DFT results

GeSi$_{6}$C$_{7}$ (R3m, No. 160) by DFT-PBEsol -> conduction-band effective mass 0.41 m_e
inverse perovskite Ba3PbO (Pm-3m) by MACE-MPA-0 (machine-learned potential) -> cell volume per atom 33.9 Å^3/atom; vs experimental value: volume = 32.54 Å³/atom (diffraction)